Computed values

r2SCAN meta-GGA predicts that a neutral Rb vacancy (V_Rb) in BiMgRb (P4/nmm) (24-atom host supercell) has a mean outward shift of the defect site's first shell of neighbours of -0.025 Å and a largest shift of a host atom of 0.134 Å.

HSE06 hybrid DFT gives Th-site La (La_Th) (4-fold site) in N₄Th₃ (R-3m) (1 in every 21 substituted) (remark: doubtful: it includes the strain energy of another functional's geometry) a substitution energy of 2.45 eV.

HSE12 gives the (010) surface plane of BaCd₂Cs₂Te₄ (C2/m) (9.4 Å thick) an ionization potential of 4.39 eV.

r2SCAN meta-GGA gives HfRuCoAl (F-43m) (remark: doubtful) a density of states within about 0.2 eV of the Fermi level of 0.058 states/eV per atom.

DFT-LDA gives Sb₂Se₂Te (C2/m) a volume of 27.3 Å³/atom. Measurements on Sb2Se2Te (R3m) find a volume of 28.79 Å³/atom (diffraction).

DFT (PBEsol) gives AgF₂LiPb₂Te₂ (P-4m2) an energy of mixing from AgPbTeF and LiPbTeF in the P4/nmm structure of -7.558 meV/atom.

HSE06 hybrid DFT gives Cu-site Ga (Ga_Cu) in CuO₃Sr₂ (Immm) (1 in every 5 substituted) (remark: doubtful: it includes the strain energy of another functional's geometry) a substitution energy of -1.62 eV.

r2SCAN+rVV10 predicts that neutral Cu at an interstitial site (Cuᵢ) in Ni₅O₈ (R-3m) (26-atom host supercell) (remark: doubtful) has a density of states within about 0.4 eV of the Fermi level of 0.210 states/eV per atom, a spin polarisation near the Fermi level of 80.52 %, a net spin moment of the cell of 8.999 μB and a largest spin moment on one atom of 1.647 μB.